Relaxed structures from a DFT study of Fe on Y's site in Y2O3 (Ia-3)

They can include metastable forms and reference structures, such as a clean host or a free molecule. Learned potentials proposed many of the starting structures, and made any amorphous part.

A periodic cell (FeO48Y31, charge -1, atomic moments summing to 3.9 μB), relaxed in r2SCAN with forces of up to 0.11 eV/Å left:
80
Lattice="0 0 -10.6087 0 10.6087 0 10.6087 0 0" pbc="T T T"
Fe 0.071 0.071 -10.544
O 3.821 1.389 -9.584
O 6.798 3.932 -9.584
O 1.491 6.698 -9.591
O 9.148 9.264 -9.599
O 6.353 6.817 -9.256
O 9.569 1.499 -9.249
O 1.04 3.836 -9.243
O 4.251 9.135 -9.245
O 1.358 9.605 -9.177
O 6.683 1.044 -9.133
O 3.921 4.267 -9.131
O 9.229 6.368 -9.14
Y 0.007 8.01 -8.367
Y 5.308 2.658 -8.326
Y 2.968 0.017 -8.001
Y 8.337 0.004 -8.018
Y 2.298 5.322 -7.976
Y 7.614 5.315 -7.986
Y 0.002 2.637 -7.652
Y 5.301 7.976 -7.636
O 1.378 1.051 -6.801
O 9.231 4.264 -6.824
O 3.926 6.359 -6.817
O 6.685 9.575 -6.823
O 4.255 1.507 -6.699
O 6.348 3.821 -6.701
O 1.039 6.815 -6.707
O 9.572 9.126 -6.709
O 9.119 1.387 -6.368
O 1.497 3.936 -6.363
O 6.795 6.69 -6.371
O 3.798 9.243 -6.375
Y 5.298 0.006 -5.323
Y 10.603 0.007 -5.322
Y 2.644 2.306 -5.31
Y 7.961 3 -5.323
Y 5.303 5.313 -5.323
Y 10.604 5.311 -5.325
Y 2.641 7.625 -5.325
Y 7.959 8.315 -5.332
O 6.797 1.382 -4.276
O 3.81 3.933 -4.276
O 9.104 6.684 -4.282
O 1.482 9.239 -4.289
O 6.344 9.116 -3.951
O 1.033 1.496 -3.928
O 9.563 3.81 -3.94
O 4.253 6.802 -3.944
O 3.916 1.046 -3.82
O 6.678 4.265 -3.829
O 1.371 6.353 -3.827
O 9.225 9.572 -3.843
Y 5.3 2.649 -3.009
Y 10.606 7.985 -2.998
Y 2.988 5.306 -2.662
Y 8.302 5.307 -2.666
Y 7.636 0.007 -2.646
Y 2.257 10.607 -2.623
Y 10.588 2.615 -2.285
Y 5.299 7.967 -2.322
O 9.214 1.062 -1.509
O 1.376 4.252 -1.499
O 6.679 6.357 -1.515
O 3.932 9.585 -1.512
O 6.34 1.492 -1.396
O 4.246 3.806 -1.389
O 9.56 6.797 -1.399
O 1.078 9.084 -1.427
O 3.807 6.689 -1.064
O 6.786 9.236 -1.064
O 1.433 1.342 -1.004
O 9.111 3.937 -1.049
Y 5.304 0.007 -0.018
Y 7.994 2.274 -0.015
Y 2.619 2.976 -0.006
Y 5.304 5.311 -0.02
Y 10.605 5.315 -0.019
Y 7.987 7.658 -0.022
Y 2.614 8.341 -0.038

A periodic cell (FeO96Y63, charge -1, atomic moments summing to 3.9 μB), relaxed in r2SCAN:
160
Lattice="-10.6087 -10.6087 0 -10.6087 0 -10.6087 0 -10.6087 -10.6087" pbc="T T T"
Fe -21.155 -21.161 -21.151
O -12.071 -11.967 -20.191
O -14.862 -14.409 -19.846
O -17.291 -16.958 -19.723
Y -13.599 -15.9 -18.571
Y -12.877 -10.614 -18.61
Y -15.904 -13.253 -18.224
Y -10.606 -7.98 -18.247
O -17.287 -14.863 -17.407
O -14.526 -11.647 -17.411
O -9.225 -9.564 -17.392
O -16.956 -19.719 -17.293
O -14.863 -17.4 -17.291
O -11.638 -12.1 -17.295
O -19.718 -17.289 -16.957
O -14.416 -14.531 -16.956
O -12.094 -9.231 -16.957
Y -13.256 -18.22 -15.906
Y -15.912 -15.911 -15.916
Y -18.568 -13.601 -15.907
Y -13.254 -12.907 -15.925
Y -10.609 -10.606 -15.917
Y -7.954 -8.297 -15.914
O -14.415 -19.841 -14.868
O -17.403 -17.287 -14.866
O -12.102 -14.532 -14.87
O -9.114 -11.986 -14.866
O -14.42 -9.23 -14.87
O -11.649 -17.408 -14.528
O -16.952 -14.415 -14.535
O -14.865 -12.102 -14.535
O -9.564 -9.114 -14.53
O -11.652 -6.801 -14.537
O -14.533 -16.952 -14.419
O -19.841 -14.868 -14.419
O -9.231 -14.871 -14.418
O -11.986 -11.649 -14.418
O -6.681 -9.564 -14.418
Y -15.905 -18.568 -13.603
Y -10.609 -13.26 -13.609
Y -18.22 -15.902 -13.257
Y -12.909 -15.92 -13.257
Y -13.606 -10.608 -13.262
Y -8.301 -10.607 -13.262
Y -12.92 -5.302 -13.262
Y -2.971 -10.607 -13.237
Y -10.63 -18.611 -12.878
Y -15.918 -13.254 -12.911
Y -5.304 -13.262 -12.919
Y -10.608 -7.953 -12.916
O -12.002 -20.163 -12.1
O -9.231 -16.971 -12.094
O -14.532 -14.867 -12.104
O -6.689 -11.654 -12.103
O -17.279 -11.634 -12.103
O -11.985 -9.566 -12.101
O -9.23 -6.346 -12.103
O -11.647 -14.416 -11.988
O -20.142 -12.13 -12.011
O -9.569 -12.099 -11.987
O -14.863 -9.113 -11.986
O -4.271 -9.123 -11.986
O -6.348 -6.796 -11.988
O -11.656 -3.822 -11.993
O -17.403 -14.527 -11.651
O -6.803 -14.539 -11.652
O -14.411 -11.987 -11.651
O -3.826 -11.989 -11.654
O -12.099 -6.685 -11.652
O -12.104 -17.285 -11.639
O -9.115 -9.228 -11.649
Y -7.985 -18.252 -10.602
Y -15.91 -15.914 -10.61
Y -10.607 -15.916 -10.611
Y -13.259 -13.609 -10.609
Y -18.601 -12.882 -10.625
Y -7.957 -12.916 -10.609
Y -15.91 -10.61 -10.606
Y -10.608 -10.607 -10.608
Y -5.304 -10.606 -10.611
Y -13.258 -8.298 -10.608
Y -2.611 -8.341 -10.605
Y -7.955 -7.606 -10.607
Y -10.609 -5.296 -10.609
Y -13.231 -2.96 -10.611
O -9.116 -14.529 -9.566
O -12.101 -11.986 -9.568
O -17.389 -9.226 -9.566
O -6.802 -9.228 -9.565
O -14.415 -6.677 -9.566
O -3.809 -6.69 -9.568
O -9.113 -3.921 -9.574
O -9.563 -17.391 -9.226
O -14.87 -14.418 -9.231
O -16.957 -12.091 -9.23
O -6.353 -12.102 -9.231
O -11.647 -9.115 -9.23
O -1.034 -9.123 -9.234
O -9.568 -6.796 -9.23
O -9.244 -1.01 -9.154
O -11.986 -14.867 -9.115
O -9.231 -11.648 -9.115
O -14.526 -9.561 -9.114
O -3.928 -9.577 -9.116
O -6.683 -6.346 -9.115
O -11.983 -4.252 -9.123
Y -10.608 -13.261 -8.301
Y -15.911 -7.953 -8.3
Y -5.296 -7.96 -8.308
Y -10.598 -2.603 -8.346
Y -8.298 -15.912 -7.957
Y -18.246 -10.603 -7.983
Y -12.915 -10.608 -7.955
Y -7.61 -10.606 -7.954
Y -8.308 -5.293 -7.96
Y -2.996 -5.313 -7.963
Y -10.606 -7.954 -7.609
Y -5.314 -2.648 -7.616
O -14.537 -11.652 -6.802
O -9.231 -9.565 -6.797
O -1.374 -6.353 -6.806
O -11.986 -6.345 -6.799
O -6.685 -4.263 -6.798
O -9.564 -14.416 -6.683
O -11.653 -12.101 -6.687
O -6.349 -9.114 -6.681
O -4.263 -6.8 -6.684
O -9.568 -3.803 -6.691
O -12.103 -9.228 -6.351
O -3.815 -3.928 -6.354
O -6.807 -1.373 -6.354
O -6.796 -11.986 -6.349
O -9.114 -6.682 -6.346
Y -13.263 -12.919 -5.304
Y -10.61 -10.609 -5.299
Y -5.305 -10.609 -5.303
Y -7.962 -8.31 -5.29
Y -2.648 -7.616 -5.313
Y -10.609 -5.301 -5.306
Y -5.304 -5.304 -5.302
Y 0 -5.305 -5.306
Y -7.962 -2.995 -5.311
Y -5.305 0 -5.306
O -9.122 -11.983 -4.272
O -6.8 -6.686 -4.261
O -1.5 -3.932 -4.266
O -9.574 -9.118 -3.914
O -6.355 -3.816 -3.926
O -4.265 -1.499 -3.93
O -11.992 -11.655 -3.824
O -6.692 -9.57 -3.803
O -3.929 -6.354 -3.812
Y -10.606 -13.24 -2.974
Y -5.312 -7.964 -2.994
Y -8.346 -10.614 -2.605
Y -7.618 -5.317 -2.647
O -3.928 -4.259 -1.497
O -6.356 -6.81 -1.371
O -9.172 -9.27 -0.991
Y -5.304 -5.303 -0.001

A periodic cell (FeO48Y31, charge +2, net moment 3 μB), relaxed in HSE06:
80
Lattice="0 0 -10.6087 0 10.6087 0 10.6087 0 0" pbc="T T T"
Y 7.978 2.253 -10.586
Y 2.652 2.998 -10.544
O 9.339 9.377 -9.837
O 3.855 1.394 -9.572
O 6.827 3.909 -9.573
O 1.485 6.751 -9.576
O 9.82 1.278 -9.371
O 6.357 6.821 -9.254
O 1.233 9.831 -9.34
O 1.038 3.857 -9.217
O 4.162 9.131 -9.236
O 6.748 1.035 -9.124
O 3.917 4.255 -9.117
O 9.232 6.446 -9.133
Y 0.023 7.979 -8.359
Y 5.336 2.667 -8.3
Y 2.997 0.067 -7.958
Y 7.619 5.327 -7.962
Y 8.355 10.586 -7.981
Y 2.31 5.337 -7.943
Y 0.065 2.654 -7.613
Y 5.281 7.961 -7.623
O 1.392 1.039 -6.755
O 9.25 4.25 -6.824
O 3.915 6.365 -6.784
O 9.572 9.123 -6.755
O 6.698 9.571 -6.831
O 4.254 1.494 -6.693
O 6.364 3.827 -6.695
O 1.036 6.829 -6.702
O 9.129 1.375 -6.446
O 1.493 3.918 -6.355
O 6.78 6.692 -6.368
O 3.786 9.251 -6.361
Y 5.303 -0.001 -5.307
Y 10.608 0 -5.307
Y 2.667 2.311 -5.274
Y 7.959 2.988 -5.329
Y 5.303 5.304 -5.307
Y 10.607 5.304 -5.307
Y 2.648 7.62 -5.285
Y 7.94 8.297 -5.341
O 6.82 1.357 -4.253
O 9.113 6.69 -4.258
O 3.826 3.916 -4.246
O 1.477 9.233 -4.168
O 1.034 1.486 -3.859
O 9.57 3.779 -3.912
O 4.243 6.781 -3.919
O 6.353 9.114 -3.92
O 9.214 9.569 -3.859
O 3.908 1.038 -3.783
O 6.691 4.243 -3.83
O 1.357 6.357 -3.79
Y 5.326 2.648 -2.991
Y 10.542 7.954 -3.001
Y 2.987 5.282 -2.651
Y 8.297 5.27 -2.67
Y 7.609 10.541 -2.656
Y 2.251 0.022 -2.633
Y 10.583 2.629 -2.255
Y 5.269 7.941 -2.314
O 1.374 4.163 -1.481
O 6.69 6.354 -1.497
O 3.858 9.573 -1.489
O 6.444 1.477 -1.378
O 4.249 3.787 -1.36
O 9.568 6.751 -1.397
O 9.374 0.776 -1.273
O 0.785 9.331 -1.242
O 9.121 3.857 -1.038
O 3.779 6.699 -1.04
O 6.751 9.214 -1.042
O 1.268 1.232 -0.778
Y 7.953 7.61 -0.07
Y 5.303 -0.001 -0.002
Fe 10.607 -0.001 -0.003
Y 5.304 5.304 -0.003
Y 10.607 5.304 -0.003
Y 2.628 8.356 -0.028

A periodic cell (FeO48Y31, charge +1, net moment 4 μB), relaxed in HSE06:
80
Lattice="0 0 -10.6087 0 10.6087 0 10.6087 0 0" pbc="T T T"
Y 2.642 2.99 -10.551
Y 7.985 2.269 -10.544
O 9.325 9.395 -9.818
O 3.838 1.395 -9.572
O 6.811 3.923 -9.559
O 1.482 6.745 -9.577
O 1.231 9.828 -9.353
O 6.36 6.825 -9.254
O 9.617 1.476 -9.223
O 1.045 3.861 -9.217
O 4.169 9.139 -9.236
O 6.695 1.034 -9.109
O 3.911 4.257 -9.121
O 9.232 6.442 -9.131
Y 0.02 8.001 -8.372
Y 5.318 2.666 -8.297
Y 8.357 0.033 -7.979
Y 2.985 0.059 -7.971
Y 7.614 5.33 -7.956
Y 2.302 5.334 -7.948
Y 0.017 2.655 -7.615
Y 5.284 7.973 -7.629
O 1.382 1.043 -6.766
O 9.233 4.266 -6.805
O 3.921 6.361 -6.795
O 9.569 9.134 -6.762
O 6.692 9.574 -6.82
O 4.244 1.493 -6.693
O 6.356 3.825 -6.689
O 1.032 6.834 -6.712
O 9.122 1.379 -6.364
O 6.779 6.696 -6.367
O 3.792 9.248 -6.37
O 1.504 3.935 -6.342
Y 5.303 0 -5.307
Y 10.608 0 -5.307
Y 2.654 2.304 -5.274
Y 7.957 2.993 -5.308
Y -0.001 5.304 -5.307
Y 5.303 5.304 -5.307
Y 2.649 7.615 -5.305
Y 7.952 8.305 -5.34
O 9.103 6.674 -4.272
O 6.814 1.36 -4.244
O 3.827 3.912 -4.247
O 1.484 9.229 -4.249
O 1.037 1.474 -3.853
O 9.574 3.774 -3.902
O 4.25 6.783 -3.925
O 6.362 9.115 -3.92
O 3.914 1.034 -3.794
O 6.685 4.247 -3.818
O 1.373 6.343 -3.808
O 9.224 9.565 -3.848
Y 5.322 2.634 -2.984
Y 10.589 7.954 -2.999
Y 2.991 5.279 -2.657
Y 8.305 5.274 -2.667
Y 7.621 10.548 -2.643
Y 2.25 10.576 -2.635
Y 5.287 7.942 -2.317
Y 10.587 2.607 -2.241
O 1.374 4.167 -1.483
O 6.695 6.35 -1.492
O 3.911 9.574 -1.505
O 6.438 1.469 -1.378
O 4.247 3.783 -1.36
O 9.562 6.747 -1.396
O 0.986 9.135 -1.389
O 9.377 0.777 -1.26
O 3.796 6.684 -1.054
O 9.124 3.862 -1.037
O 6.768 9.213 -1.041
O 1.283 1.215 -0.799
Y 7.964 7.617 -0.064
Y 2.621 8.339 -0.07
Y 5.303 0 -0.002
Y -0.001 5.304 -0.003
Y 5.303 5.304 -0.002
Fe 10.607 10.606 -0.005

A periodic cell (FeO48Y31, net moment 5 μB), relaxed in HSE06 with forces of up to 0.11 eV/Å left:
80
Lattice="0 0 -10.6087 0 10.6087 0 10.6087 0 0" pbc="T T T"
Y 8.003 2.249 -10.593
Y 2.632 2.978 -10.586
O 9.21 9.288 -9.692
O 3.842 1.389 -9.565
O 6.814 3.914 -9.57
O 1.485 6.718 -9.577
O 9.69 1.396 -9.291
O 1.044 3.842 -9.222
O 6.359 6.81 -9.242
O 4.221 9.129 -9.233
O 1.317 9.692 -9.217
O 6.716 1.034 -9.124
O 3.924 4.258 -9.115
O 9.23 6.387 -9.13
Y 0.015 8.004 -8.362
Y 5.323 2.656 -8.306
Y 2.977 0.026 -7.978
Y 2.303 5.324 -7.956
Y 7.619 5.312 -7.966
Y 8.358 10.593 -8.006
Y 0.024 2.634 -7.631
Y 5.293 7.963 -7.622
O 1.387 1.046 -6.769
O 9.239 4.251 -6.811
O 3.921 6.357 -6.791
O 6.693 9.566 -6.819
O 4.258 1.497 -6.686
O 6.356 3.821 -6.689
O 1.04 6.815 -6.697
O 9.571 9.121 -6.721
O 9.127 1.376 -6.388
O 1.496 3.925 -6.353
O 6.788 6.687 -6.361
O 3.799 9.24 -6.361
Y 5.305 0.001 -5.307
Y 2.654 2.304 -5.287
Y 7.962 2.989 -5.318
Y 0 5.303 -5.305
Y 5.304 5.306 -5.306
Y 2.643 7.619 -5.299
Y 7.951 8.304 -5.324
Y 0 10.607 -5.307
O 6.809 1.37 -4.251
O 3.82 3.922 -4.255
O 9.111 6.682 -4.263
O 1.481 9.231 -4.225
O 1.033 1.486 -3.893
O 9.564 3.791 -3.916
O 4.248 6.789 -3.924
O 6.347 9.112 -3.928
O 3.914 1.041 -3.796
O 6.686 4.249 -3.822
O 1.368 6.36 -3.801
O 9.219 9.565 -3.846
Y 5.311 2.644 -2.991
Y 10.579 7.976 -2.983
Y 8.303 5.287 -2.659
Y 2.247 0.017 -2.607
Y 2.987 5.293 -2.65
Y 7.629 10.579 -2.636
Y 10.594 2.605 -2.251
Y 5.286 7.951 -2.307
O 1.376 4.223 -1.482
O 6.682 6.348 -1.499
O 3.89 9.573 -1.491
O 9.288 0.917 -1.398
O 6.387 1.48 -1.38
O 4.249 3.8 -1.371
O 9.564 6.765 -1.391
O 0.92 9.209 -1.325
O 9.12 3.889 -1.039
O 3.79 6.693 -1.046
O 6.764 9.22 -1.047
O 1.395 1.319 -0.92
Y 5.302 0 -0.003
Fe 10.606 0.001 -0.002
Y 5.303 5.306 -0.001
Y 10.606 5.303 -0.001
Y 7.975 7.629 -0.031
Y 2.604 8.36 -0.019

A periodic cell (FeO48Y31, charge -1, net moment 4 μB), relaxed in HSE06 with forces of up to 0.12 eV/Å left:
80
Lattice="0 0 -10.6087 0 10.6087 0 10.6087 0 0" pbc="T T T"
Y 2.628 2.983 -10.598
Y 7.968 7.626 -10.599
Y 5.305 10.604 -10.605
Fe 0.148 0.138 -10.476
O 3.823 1.383 -9.56
O 6.796 3.914 -9.566
O 1.483 6.697 -9.563
O 9.053 9.173 -9.492
O 9.618 1.443 -9.258
O 1.04 3.827 -9.222
O 6.338 6.789 -9.227
O 4.248 9.126 -9.218
O 6.696 1.042 -9.119
O 3.919 4.26 -9.114
O 9.227 6.326 -9.122
O 1.353 9.605 -9.143
Y 5.309 2.649 -8.311
Y 10.59 7.998 -8.343
Y 2.978 0.006 -7.972
Y 2.291 5.313 -7.955
Y 7.605 5.3 -7.965
Y 8.328 10.588 -7.988
Y 0.004 2.631 -7.624
Y 5.301 7.961 -7.608
O 1.38 1.045 -6.777
O 9.225 4.251 -6.799
O 3.919 6.35 -6.792
O 6.68 9.563 -6.792
O 4.256 1.49 -6.682
O 6.345 3.812 -6.682
O 1.035 6.798 -6.688
O 9.576 9.12 -6.666
O 9.124 1.388 -6.355
O 3.8 9.229 -6.353
O 1.485 3.923 -6.346
O 6.79 6.681 -6.349
Y 10.599 0.001 -5.295
Y 2.646 2.297 -5.293
Y 7.958 2.997 -5.301
Y 5.299 5.304 -5.302
Y 10.599 5.309 -5.304
Y 2.635 7.611 -5.303
Y 7.956 8.308 -5.303
Y 5.295 10.603 -5.298
O 6.787 1.378 -4.262
O 3.809 3.924 -4.256
O 9.105 6.68 -4.259
O 1.48 9.232 -4.265
O 1.038 1.49 -3.91
O 9.559 3.814 -3.921
O 4.251 6.794 -3.924
O 6.338 9.107 -3.928
O 3.913 1.041 -3.806
O 6.677 4.256 -3.813
O 1.372 6.349 -3.809
O 9.218 9.561 -3.817
Y 5.297 2.641 -2.994
Y 10.607 7.98 -2.971
Y 7.622 0.005 -2.632
Y 2.991 5.305 -2.643
Y 8.303 5.302 -2.645
Y 2.257 10.602 -2.605
Y 10.586 2.621 -2.276
Y 5.295 7.96 -2.296
O 9.177 1.111 -1.548
O 1.383 4.255 -1.478
O 6.671 6.341 -1.498
O 3.927 9.577 -1.484
O 6.327 1.483 -1.373
O 4.247 3.806 -1.376
O 9.556 6.788 -1.38
O 1.08 9.093 -1.4
O 1.454 1.363 -0.999
O 9.116 3.936 -1.026
O 3.804 6.686 -1.041
O 6.782 9.223 -1.044
Y 7.998 2.257 -0.011
Y 5.302 5.299 -0.002
Y 10.604 5.309 -0.001
Y 2.611 8.334 -0.011

A periodic cell (FeO48Y31, charge -2, net moment 3 μB), relaxed in HSE06 with forces of up to 0.12 eV/Å left:
80
Lattice="0 0 -10.6087 0 10.6087 0 10.6087 0 0" pbc="T T T"
Y 7.946 7.609 -10.606
Y 2.612 2.97 -10.548
Fe 0.6 0.506 -10.066
O 3.92 1.403 -9.594
O 6.797 3.91 -9.586
O 1.479 6.713 -9.562
O 8.901 9.074 -9.372
O 9.553 1.493 -9.244
O 1.026 3.901 -9.222
O 6.315 6.77 -9.238
O 4.247 9.142 -9.224
O 6.711 1.043 -9.13
O 3.92 4.26 -9.106
O 9.221 6.295 -9.139
O 1.343 9.568 -9.101
Y 5.335 2.643 -8.327
Y 10.549 7.995 -8.34
Y 2.968 0.075 -8.011
Y 2.284 5.325 -7.966
Y 7.613 5.285 -7.979
Y 8.311 10.596 -7.989
Y 0.066 2.59 -7.663
Y 5.294 7.973 -7.624
O 9.229 4.244 -6.817
O 3.921 6.353 -6.8
O 6.67 9.566 -6.792
O 1.395 1.018 -6.703
O 4.253 1.511 -6.693
O 6.352 3.815 -6.689
O 1.022 6.792 -6.7
O 9.577 9.116 -6.641
O 1.508 3.916 -6.356
O 6.786 6.68 -6.367
O 3.796 9.229 -6.366
O 9.142 1.385 -6.349
Y 2.637 2.285 -5.279
Y 7.971 2.986 -5.321
Y 5.3 5.303 -5.311
Y 10.599 5.287 -5.335
Y 2.629 7.613 -5.328
Y 7.949 8.301 -5.312
Y 5.274 10.598 -5.32
Y 10.596 10.608 -5.283
O 6.763 1.376 -4.297
O 3.813 3.922 -4.261
O 9.095 6.657 -4.293
O 1.475 9.223 -4.306
O 6.316 9.098 -3.954
O 1.044 1.479 -3.891
O 9.561 3.821 -3.94
O 4.243 6.79 -3.932
O 3.906 1.025 -3.812
O 6.677 4.246 -3.825
O 1.373 6.318 -3.844
O 9.207 9.537 -3.815
Y 5.286 2.632 -2.998
Y 0.004 7.945 -3.005
Y 7.606 0.008 -2.667
Y 8.296 5.301 -2.662
Y 2.985 5.294 -2.646
Y 2.255 10.561 -2.604
Y 10.586 2.633 -2.301
Y 5.296 7.955 -2.312
O 9.074 1.241 -1.716
O 1.389 4.265 -1.473
O 6.655 6.322 -1.518
O 1.236 8.903 -1.528
O 3.959 9.582 -1.489
O 6.296 1.471 -1.389
O 4.244 3.799 -1.381
O 9.538 6.795 -1.404
O 6.794 9.209 -1.074
O 1.462 1.377 -1.027
O 9.119 3.969 -1.034
O 3.817 6.673 -1.046
Y 8.011 2.258 -0.049
Y 0 5.327 -0.015
Y 5.297 5.279 -0.014
Y 2.626 8.301 -0.019
Y 5.329 10.598 -0.002

A periodic cell (FeO48Y31, charge -3, net moment 2 μB), relaxed in HSE06 with forces of up to 0.12 eV/Å left:
80
Lattice="0 0 -10.6087 0 10.6087 0 10.6087 0 0" pbc="T T T"
Y 7.937 7.598 -10.6
Y 2.543 2.91 -10.496
Fe 0.637 0.644 -9.955
O 3.969 1.409 -9.622
O 6.79 3.913 -9.586
O 1.477 6.712 -9.569
O 8.878 9.065 -9.359
O 9.497 1.537 -9.23
O 0.987 3.969 -9.202
O 6.306 6.766 -9.236
O 4.269 9.15 -9.225
O 6.711 1.041 -9.133
O 3.909 4.257 -9.102
O 9.209 6.295 -9.146
O 1.382 9.498 -9.075
Y 5.328 2.643 -8.334
Y 10.554 8.005 -8.345
Y 2.91 0.116 -8.067
Y 8.319 -0.001 -7.992
Y 2.277 5.328 -7.969
Y 7.609 5.283 -7.976
Y 0.114 2.544 -7.7
Y 5.288 7.983 -7.62
O 9.217 4.259 -6.805
O 3.922 6.353 -6.798
O 6.672 9.57 -6.792
O 4.256 1.509 -6.702
O 6.353 3.813 -6.687
O 1.024 6.789 -6.699
O 1.408 0.988 -6.641
O 9.573 9.117 -6.64
O 1.508 3.909 -6.355
O 6.784 6.681 -6.361
O 3.804 9.219 -6.354
O 9.149 1.386 -6.342
Y 2.641 2.277 -5.282
Y 7.982 2.991 -5.322
Y 5.296 5.297 -5.314
Y 10.595 5.279 -5.343
Y 2.633 7.61 -5.328
Y 7.949 8.304 -5.316
Y 5.266 10.596 -5.332
Y 10.59 10.605 -5.275
O 6.764 1.375 -4.306
O 3.812 3.924 -4.257
O 9.09 6.653 -4.296
O 1.463 9.21 -4.317
O 6.313 9.091 -3.957
O 1.04 1.476 -3.9
O 9.571 3.819 -3.938
O 4.248 6.784 -3.931
O 3.911 1.025 -3.822
O 6.68 4.249 -3.826
O 1.375 6.305 -3.846
O 9.2 9.527 -3.805
Y 5.281 2.634 -3.001
Y 0.011 7.936 -3.014
Y 7.597 0.012 -2.675
Y 8.304 5.294 -2.66
Y 2.99 5.289 -2.628
Y 2.265 10.554 -2.604
Y 0 2.618 -2.291
Y 5.293 7.95 -2.307
O 9.063 1.253 -1.735
O 1.385 4.271 -1.46
O 6.653 6.315 -1.519
O 1.252 8.876 -1.548
O 3.97 9.575 -1.492
O 6.293 1.465 -1.401
O 4.257 3.806 -1.392
O 9.527 6.806 -1.41
O 1.538 1.384 -1.115
O 6.805 9.201 -1.084
O 9.117 3.97 -1.036
O 3.818 6.673 -1.039
Y 8.004 2.266 -0.057
Y 5.279 5.268 -0.015
Y 10.605 5.337 -0.019
Y 2.617 8.32 -0.003
Y 5.336 10.592 -0.005

A periodic cell (FeO48Y31, charge +3), relaxed in HSE06 with forces of up to 0.17 eV/Å left:
80
Lattice="0 0 -10.6087 0 10.6087 0 10.6087 0 0" pbc="T T T"
Fe 0.012 0.014 -10.596
Y 7.965 2.26 -10.591
Y 2.667 3.017 -10.536
O 9.362 9.415 -9.887
O 3.849 1.392 -9.579
O 6.832 3.902 -9.578
O 1.481 6.763 -9.574
O 9.888 1.245 -9.415
O 1.191 9.891 -9.367
O 6.356 6.817 -9.255
O 1.032 3.853 -9.219
O 4.145 9.131 -9.238
O 6.76 1.037 -9.128
O 3.916 4.256 -9.119
O 9.233 6.456 -9.134
Y 5.339 2.671 -8.297
Y 0.019 7.965 -8.35
Y 7.621 5.33 -7.958
Y 8.341 10.579 -7.969
Y 3.015 0.074 -7.942
Y 2.313 5.34 -7.94
Y 0.073 2.669 -7.596
Y 5.279 7.955 -7.627
O 1.391 1.032 -6.761
O 9.25 4.252 -6.819
O 3.91 6.366 -6.784
O 9.571 9.124 -6.764
O 6.703 9.574 -6.834
O 4.255 1.492 -6.694
O 6.365 3.827 -6.7
O 1.032 6.833 -6.708
O 9.13 1.374 -6.463
O 1.491 3.917 -6.355
O 6.777 6.695 -6.369
O 3.791 9.251 -6.36
Y 2.67 2.313 -5.27
Y 7.954 2.985 -5.331
Y 5.302 5.303 -5.309
Y 10.605 5.308 -5.305
Y 2.652 7.622 -5.281
Y 7.938 8.291 -5.342
Y 5.304 10.605 -5.303
Y 10.606 10.607 -5.306
O 6.817 1.356 -4.254
O 9.113 6.691 -4.254
O 3.827 3.911 -4.245
O 1.476 9.233 -4.157
O 9.574 3.776 -3.906
O 4.242 6.778 -3.916
O 6.356 9.114 -3.92
O 9.216 9.572 -3.857
O 3.902 1.034 -3.779
O 1.036 1.482 -3.848
O 6.693 4.242 -3.833
O 1.355 6.357 -3.793
Y 5.329 2.652 -2.988
Y 10.537 7.946 -3.005
Y 2.983 5.28 -2.657
Y 8.29 5.269 -2.673
Y 7.602 10.537 -2.666
Y 2.259 0.016 -2.646
Y 10.576 2.641 -2.268
Y 5.268 7.939 -2.32
O 1.373 4.146 -1.481
O 6.69 6.356 -1.497
O 3.848 9.572 -1.488
O 6.456 1.477 -1.377
O 4.25 3.792 -1.36
O 9.569 6.752 -1.395
O 9.413 0.725 -1.249
O 0.732 9.36 -1.202
O 9.122 3.846 -1.039
O 3.775 6.704 -1.038
O 6.754 9.216 -1.039
O 1.242 1.192 -0.715
Y 7.944 7.603 -0.074
Y 5.306 5.306 -0.005
Y 10.606 5.304 -0.005
Y 2.639 8.343 -0.035
Y 5.304 10.606 -0.004

A periodic cell (FeO48Y31, charge +3, net moment 4 μB), relaxed in HSE06 with forces of up to 0.11 eV/Å left:
80
Lattice="0 0 -10.6087 0 10.6087 0 10.6087 0 0" pbc="T T T"
Y 7.962 2.279 -10.591
Y 5.294 5.298 -10.604
Y 5.297 10.604 -10.605
Y 2.673 3.016 -10.532
O 9.457 9.414 -9.864
O 3.84 1.381 -9.562
O 6.823 3.909 -9.572
O 1.48 6.748 -9.555
O 9.825 1.32 -9.443
O 1.028 9.814 -9.362
O 6.345 6.816 -9.253
O 1.053 3.864 -9.216
O 4.087 9.127 -9.234
O 6.755 1.029 -9.126
O 3.925 4.248 -9.109
O 9.221 6.435 -9.124
Y 5.343 2.661 -8.296
Y 0.013 7.861 -8.265
Y 8.348 0.002 -7.946
Y 3.015 0.078 -7.908
Y 2.332 5.323 -7.932
Y 7.606 5.318 -7.947
Y 0.07 2.666 -7.621
Y 5.273 7.958 -7.624
O 1.391 1.036 -6.763
O 9.252 4.254 -6.821
O 3.919 6.369 -6.775
O 9.561 9.116 -6.762
O 6.701 9.578 -6.832
O 4.254 1.484 -6.694
O 6.361 3.821 -6.692
O 1.045 6.802 -6.675
O 9.131 1.38 -6.455
O 1.498 3.91 -6.359
O 6.772 6.696 -6.367
O 3.795 9.251 -6.35
Y 0.002 -0.001 -5.305
Y 5.311 0 -5.299
Y 2.668 2.317 -5.268
Y 7.955 2.989 -5.329
Y 0.007 5.287 -5.29
Y 5.305 5.303 -5.301
Y 2.663 7.614 -5.268
Y 7.935 8.29 -5.337
O 6.828 1.354 -4.253
O 9.119 6.69 -4.262
O 3.83 3.915 -4.244
O 1.48 9.232 -4.183
O 1.041 1.485 -3.862
O 9.571 3.781 -3.916
O 4.251 6.782 -3.904
O 6.353 9.113 -3.905
O 9.211 9.573 -3.864
O 3.92 1.038 -3.789
O 6.695 4.24 -3.83
O 1.362 6.36 -3.779
Y 5.33 2.647 -2.988
Y 10.537 7.957 -3.008
Y 2.271 0.015 -2.666
Y 2.991 5.275 -2.653
Y 8.296 5.273 -2.681
Y 7.599 10.534 -2.669
Y 10.589 2.664 -2.287
Y 5.271 7.938 -2.308
O 1.38 4.162 -1.476
O 6.69 6.346 -1.489
O 3.864 9.565 -1.488
O 6.445 1.463 -1.377
O 4.254 3.786 -1.354
O 9.575 6.751 -1.394
O 9.401 0.796 -1.309
O 0.787 9.402 -1.281
O 9.123 3.864 -1.052
O 3.768 6.7 -1.036
O 6.792 9.212 -0.997
O 1.262 1.253 -0.766
Fe 0.006 0.112 -0.105
Y 7.931 7.549 -0.081
Y 0.006 5.292 -0.01
Y 2.612 8.326 -0.05
